Computed values

| formula | space group | case | functional | theoretical energy band gap [eV] | measured |
|---|---|---|---|---|---|
| Ba12AlZn2 | I4/m | - | HSE06 | 0.00 | - |
| OsAl2(100) surface | I4/mmm | 9.5 Å slab | HSE12 | 0.00 | - |
| CdI2 (cadmium iodide) | R-3m | 2D form, 1 layer thick | HISS | 3.82 | bulk CdI2 (phase not stated): band gap 3.1 eV (bulk) |
| Mg4ZnSe5 | R3m | (11-20) surface, 6.2 Å film | HLE17 | 3.25 | - |
| HfTi2Te2Se4 | C2/c | - | r2SCAN+D3(BJ) | 0.00 | - |
| NiAgCu4 | P-3m1 | (10-10) surface, 9.0 Å film | HISS | 0.00 | - |
| KOsF6 (potassium hexafluoroosmate(V)) | R-3m | - | mBEEF | 1.83 | - |
| TiSi2-type RuAl2 | - | - | HSE12 | 0.80 | band gap 0.3 eV (polycrystal, 95% dense, Arrhenius fit of resistivity above 500 K) |
| LaCo2AsN | Cmcm | (100) surface, 5.6 Å film | r2SCAN+rVV10 | 0.00 | bulk LaCo2AsN (Cmcm): band gap 0 eV (metallic, no gap) |
| Sc4Pt2AuAg(11-20) surface | R-3m | 4.7 Å slab | HSE06 | 0.00 | - |
| Ti2TaP | Cmcm | - | N12 | 0.00 | - |
| Zr5Al3 | I4/mcm | (101) surface, 12.0 Å film | HSE06 | 0.00 | - |